Simulation summary

Compound	Space group	System	Functional	Remark	Result	experiment
ZrTiBr₈	P2, #3	on the lattice of HfZrBr8	HSE06+D3	without LO-TO splitting	top zone-centre optical mode 344 1/cm	-
TiWN₂	P6̄m2, #187	-	r²SCAN+SOC	-	computed band gap 0.0 eV	-
B2 MgLa	Pm3̄m, #221	-	r2SCAN	-	volume per atom 31 Å³ per atom	volume = 31.29 Å³/atom (diffraction)
Ba₂Br₅	Ibam, #72	-2.25% biaxial strain in the (001) plane, other dimensions held	PBEsol	without LO-TO splitting	top zone-centre optical mode 158 1/cm	-
SrCo₂In₂	I4/mmm, #139	-	r2SCAN	-	single-crystal elastic constant C33 129.0 GPa; single-crystal elastic constant C44 44.08 GPa; ν (Hill average) 0.311; polycrystalline P-wave velocity 4.277 km s⁻¹; shear sound speed (polycrystalline) 2.239 km s⁻¹; Debye temperature derived from elastic moduli 273.1 K	-
2H-SiC	P63mc	+0.8% biaxial strain in the (11-20) plane	WC	-	strain energy 2.289 meV atom⁻¹; mean in-plane stress σ∥ (positive = tensile) 4.278 GPa	-
AuZn₅	P6̄2m, #189	at 7.5 GPa	HSE06	-	computed band gap 0.0 eV	-
Be₅NbO₆	C2/m, #12	-	r²SCAN+D3(BJ)-ATM	-	ΔEf -2.0 eV atom⁻¹	-
Li₂Al₂SSe₃	C2, #5	-	PET-OMAD-S+D3(BJ) (machine-learned potential)	-	Hill-averaged shear modulus GH 17.18 GPa; isotropic Young's modulus in the Voigt–Reuss–Hill (VRH) scheme 45.65 GPa; ν (Hill average) 0.328; polycrystalline P-wave velocity 4.503 km s⁻¹; shear sound speed (polycrystalline) 2.276 km s⁻¹; Debye temperature derived from elastic moduli 275.0 K	-
quaternary Heusler MnCoNiSn	F4̄3m, #216	-	HSE06	-	computed band gap 0.0 eV	-
AuAsO₂	P2₁/m, #11	-1.6% biaxial strain in the (001) plane	PBEsol	-	volume per atom 14 Å³ per atom	-
V₂Mn	I4/mmm, #139	-	HSE06	-	mean density of states in a window of roughly ±0.2 eV centred on EF 0.368 states/eV per atom; avg. Fermi velocity vF 5.933 10⁵ m/s; Hill-averaged shear modulus GH 128.6 GPa; isotropic Young's modulus in the Voigt–Reuss–Hill (VRH) scheme 329.4 GPa; single-crystal elastic constant C11 480.7 GPa; single-crystal elastic constant C12 136.9 GPa	-
Ta2O5	Pmmn	-2% uniaxial strain along [001]	PBEsol	-	volume per atom 14 Å³ per atom	unstrained Ta2O5 (Pmmm): volume = 12.73 Å³/atom (diffraction)
Ti₃Fe₂Zn	P4/mmm, #123	at 7.5 GPa	HSEsol	-	lowest zone-center optical phonon frequency (negative if imaginary) 123.8 1/cm	-
Sn3GeO4	R3	-	SCAN0	-	computed band gap 3.5 eV	-
GaSc₄InN₆	P3m1, #156	-	PBEsol	-	effective mass of electrons 0.31 m_0	-